DFT results

ZnAuZrMg [No. 216] / PET-OMat-S (machine-learned potential) / volume per atom 18 A^3/atom
AlGaInAs₃ [No. 156], +1.5% uniaxial deformation along [0001] / PBEsol+D3(BJ) / volume per atom 24 A^3/atom
Mg2CdZnO4 [I-42m], +2.4% biaxial strain in the (001) plane / DFT (r2SCAN) / volume per atom 13 A^3/atom
MgTiRhTl [F-43m] / DFT (LDA) / volume per atom 16 A^3/atom
Al2B3As3Sb2 [Imm2] / DFT (LDA) / volume per atom 18 A^3/atom
TeSe2 [C2] / r²SCAN+D3(BJ) / volume per atom 29 A^3/atom
Hg₂SeTe [No. 156] / PET-MAD-S 1.6 (machine-learned potential) / volume per atom 33 A^3/atom
SrZrPd2 [P4/mmm] / AM05 / volume per atom 22 A^3/atom
ZrHf₃S₈ [No. 10] / SevenNet-0+D3(BJ) (machine-learned potential) / volume per atom 22 A^3/atom
CuRhO2 [P63/mmc] / DFT-PBEsol / volume per atom 12 A^3/atom [observed: CuRhO2 (R-3m): volume = 11.71 Å³/atom (diffraction)]
YInSSe [R3m] / DFT-PBEsol / volume per atom 26 A^3/atom
Ta2NbSn3Se6 [P-62m] / hybrid DFT (HSE06) / volume per atom 23 A^3/atom